Computed values

## aluminium vanadate (space group I-4m2)
DFT-HSE06 results
computed E_gap: 1.57 eV

## 2H-zinc sulphide, (10-10)-oriented surface, 6.7 Å thick layer
DFT-PBE results
computed E_gap: 2.35 eV
measured: bulk ZnS (2H, P63mc): band gap = 3.91 eV (2 K, gap at Gamma)

## thorium oxysulfide (space group P4/nmm), (1 0 0)-oriented surface, 3.9 Å thick layer
DFT-HSE06 results
computed E_gap: 4.45 eV
measured: ThOS (P4/nmm): optical gap = 2.22 eV (at an unstated temperature, by optical absorption, on a single crystal)

## rock-salt zirconium nitride (space group Fm-3m), (1 1 0)-oriented surface, 11.2 Å thick layer
optB88-vdW results
computed E_gap: 0.00 eV
measured: bulk ZrN (Fm-3m): band gap = 0 eV (a metal, no gap)

## Al2Ga2GeO8 (space group C2/m)
WC results
computed E_gap: 2.89 eV

## ScInN2 (space group R-3m), (11-20) surface, 8.2 Å film
DFT-r2SCAN results
computed E_gap: 0.00 eV

## half-Heusler ZnNiSb, (1 1 0)-oriented surface, 4.1 Å thick layer
DFT-PBEsol results
computed E_gap: 0.00 eV

## ordered Ta0.25Nb0.75O2 (space group Cmmm)
DFT-PBEsol results
computed E_gap: 0.00 eV

## Sc2Sb2SeTe5 (space group Cm), (0 1 0)-oriented surface, 6.0 Å thick layer
DFT-HSE06 results
computed E_gap: 0.94 eV

## Si5C7 (space group Cm)
DFT-PBEsol results
computed E_gap: 0.00 eV

## cubic cadmium selenide (space group F-43m)
PBE0 results
computed E_gap: 1.90 eV
measured: band gap = 1.7 eV (sphalerite, 300 K, direct)

## ordered GeS0.5Te0.5 (space group Cm), (0 1 0)-oriented surface, 6.0 Å thick layer
HSE06@PBE results
computed E_gap: 1.25 eV

## ordered Hf0.5Ti0.5Si2 (space group Amm2), (0 1 0)-oriented surface, 7.2 Å thick layer
DFT-PBE results
computed E_gap: 0.00 eV

## Bi3TlK2S6 (space group C2/m)
PBE0 results
computed E_gap: 2.41 eV

## Si3C (space group Pmn2_1), (1 0 0)-oriented surface, 5.0 Å thick layer
DFT-PBEsol results
computed E_gap: 0.00 eV

## CaF2 (space group Fm-3m), (111) surface, 6.2 Å film
DFT-HSE06 results
computed E_gap: 8.47 eV
measured: bulk CaF2 (fluorite, Fm-3m): band gap = 12.0 eV

## NbTiC2 (space group P4/mmm), (1 1 0)-oriented surface, 11.0 Å thick layer
DFT-r2SCAN results
computed E_gap: 0.00 eV

## AlGa3As2P2 (space group Cm), (0 1 0)-oriented surface, 5.9 Å thick layer
HSE06@PBE results
computed E_gap: 1.03 eV

## HfSi2GeO8 (space group P-1)
TPSS results
computed E_gap: 2.65 eV

## InAl3P2Sb2 (space group Cm), (0 1 0)-oriented surface, 4.2 Å thick layer
HSEsol results
computed E_gap: 2.37 eV

## CuAu-ordered In0.5Ga0.5P
GLLB-SC results
computed E_gap: 1.85 eV
measured: In0.5Ga0.5P (alloy, F-43m): band gap = 1.9 eV (295 K)

## rhombohedral bismuth(III) selenide (space group R-3m)
DFT (LDA) results
remark: doubtful: the gap is so narrow that the bands may be crossed or inverted
computed E_gap: 0.04 eV
measured: band gap = 0.27 eV (tetradymite, 298 K)

## Ga2CuAgO4 (space group P-6m2), (11-20)-oriented surface, 4.5 Å thick layer
DFT-PBEsol results
computed E_gap: 0.46 eV

## CO2 (space group P3121), (0001) surface, 4.6 Å film
PBE0@PBE results
computed E_gap: 8.51 eV

## zinc-blende ZnSe, (1 1 0)-oriented surface, 11.9 Å thick layer
DFT-PBE results
computed E_gap: 1.79 eV
measured: bulk ZnSe (F-43m): band gap = 2.71 eV (298 K)

## SiMoN2H4 (space group Amm2)
HSE06@PBE results
computed E_gap: 2.64 eV

## AlCoAg (space group I4mm), (1 1 0)-oriented surface, 8.2 Å thick layer
DFT-PBEsol results
computed E_gap: 0.00 eV

## alpha-V2O5 (space group Pmmn)
DFT-r2SCAN results
computed E_gap: 2.04 eV
measured: band gap = 2.2 eV (indirect)

## Ti5ZrN6 (space group C2/m), (0 1 0)-oriented surface, 4.6 Å thick layer
DFT (LDA) results
computed E_gap: 0.00 eV

## ordered Li9Si1.5Ge2.5 (space group P3m1)
PW91 results
computed E_gap: 0.00 eV

## silica (space group Pna2_1), (0 1 0)-oriented surface, 7.1 Å thick layer
HSE06@PBE results
computed E_gap: 5.52 eV
measured: bulk SiO2 (phase not stated): band gap = 9.0 eV (indirect)

## NiPtSi2 (space group Pmc2_1), (0 1 0)-oriented surface, 11.5 Å thick layer
DFT-r2SCAN results
computed E_gap: 0.00 eV